Simulation summary

tetragonal NiVPt (P4/nmm) (m/n superlattice, m = 1, n = 1) was studied in LAK, where its density of states N(E) averaged over approximately E$_{F}$ ± 0.4 eV equals 0.646 states/eV per atom, its spin polarization P close to the Fermi level equals 58.81 % and its maximum site-projected spin moment equals 0.833 Bohr magnetons.

Within PBE, tetragonal CuIr (P4/mmm) (m/n superlattice, m = 1, n = 1) is found to have a compression modulus of 228 GPa.

hexagonal AgAuYTlO$_{4}$ (P$\bar{6}$m2) (m/n superlattice, m = 2, n = 2) was studied in PBEsol (remark: doubtful), where its density of states N(E) averaged over approximately E$_{F}$ ± 0.4 eV equals 0.109 states/eV per atom.

Within HSE06@PBE, a two-dimensional crystal of molybdenum diselenide (bilayer, parallel stacking, Se over Mo) (remark: doubtful) is found to have an electron affinity (EA) of 3.6 eV.

Within LDA, tetragonal AgAu (P4/mmm) (m/n superlattice, m = 1, n = 1) is found to have a density of states N(E) averaged over approximately E$_{F}$ ± 0.4 eV of 0.245 states/eV per atom, a polarization-averaged intraband plasma energy of 8.342 eV, an ab-plane unscreened plasma frequency of 8.343 eV, a free-carrier plasma energy in the c direction of 8.339 eV, a direction-averaged ρλ of 9.384 10⁻¹⁶ Ω m² and an ab-plane ρ × λ of 9.151 10⁻¹⁶ Ω m². In experiments on Au0.5Ag0.5 (alloy, Fm-3m), the plasma energy is 9.02 eV (film, Drude term of a Drude plus two-critical-point model).

orthorhombic In$_{2}$Al$_{2}$As$_{2}$BiSb (Pmm2) (m/n superlattice, m = 1, n = 1) was studied in rSCAN (remark: doubtful: it includes the strain energy of another functional's geometry), where its heat of formation equals -0.3 eV atom⁻¹.

A two-dimensional crystal of MoSTe (bilayer, 180° twist, S on top of Mo) was studied in MACE-MPA-0+D3(BJ) (machine-learned potential), where its bilayer binding energy equals 0.508 J/m2.

triclinic Pt$_{3}$PdSi$_{2}$Ge$_{2}$ (P1) (m/n superlattice, m = 2, n = 2) was studied in AM05, where its density of states N(E) averaged over approximately E$_{F}$ ± 0.4 eV equals 0.280 states/eV per atom.

Within PBE+D3(BJ), trigonal In$_{3}$GaSe$_{2}$S$_{2}$ (P3m1) is found to have a heat of formation of -0.6 eV atom⁻¹.

hexagonal gadolinium oxide was studied in B3LYP+D3(BJ)-ATM, where its net magnetization equals 2.8 μB per atom.

tetragonal TiGaAl$_{2}$Sb$_{2}$As$_{2}$ (P$\bar{4}$m2) (m/n superlattice, m = 2, n = 2) was studied in rVV10, where its net magnetization equals 0.1 μB per atom.

HgMgSe2 (P63mc) was studied in MS2, where its conduction-band effective mass equals 0.07 mₑ.